Simulation summary

With PET-MAD-S 1.6 (machine-learned potential), we obtain for MgZn5S2Se2Te2 in P1 a shear modulus (Hill average) of 26.24 GPa, a Young's modulus (Hill average) of 68.08 GPa, a highest zone-centre vibration of the computed cell of 350.1 cm⁻¹, an energy of mixing from Zn3SSeTe and Mg3SSeTe in the Cm structure of 18.29 meV/atom, a Poisson's ratio (Hill average) of 0.297 and a longitudinal speed of sound in a polycrystal of 4.363 km/s.

With r²SCAN, we obtain for Ge1 Ni5 Sn1 in P4/mmm a density of 8.865 g/cm³, a mean distance to the nearest neighbour of 2.470 Å, a lattice constant a of 3.591 Å, a lattice constant c of 7.043 Å and a mean distance from the Sn site to its 8 nearest neighbours of 2.579 Å.

With PET-OMAD-S (machine-learned potential), we obtain for ordered TiAgIn₀.₅Ga₀.₅ in P6̄m2 an elastic constant C44 of 37.25 GPa, a Poisson's ratio (Hill average) of 0.317, a longitudinal speed of sound in a polycrystal of 4.559 km/s, a transverse speed of sound in a polycrystal of 2.359 km/s and an elastic Debye temperature of 305.6 K.

With HSE, we obtain for Rh3CuGa2 in P-3m1 a lowest optical phonon at the zone centre (negative if imaginary) of 142.2 cm⁻¹.

With GGA-PBEsol, we obtain for As1 Au1 Sr2 in Fm3̄m (remark: without LO-TO splitting) a top optical phonon of 128 cm-1.

Calculations on Br1 Cs4 I1 O1 in I4mm with GGA-PBEsol yield an energy of formation of -1.5 eV/atom.

Experimentally, unstrained O6 V2 Zn1 (C2/m) has a highest zone-centre phonon of 914 cm⁻¹ (powder, Raman). Calculations on O6 V2 Zn1 in C2 (-1.5% biaxial strain in the (100) plane) with GGA-PBEsol (remark: without LO-TO splitting) yield a top optical phonon of 957 cm-1.

Calculations on ordered Cs₀.₅Na₀.₅Cl in P4/nmm with GGA-PBEsol (remark: without LO-TO splitting) yield a top optical phonon of 235 cm-1.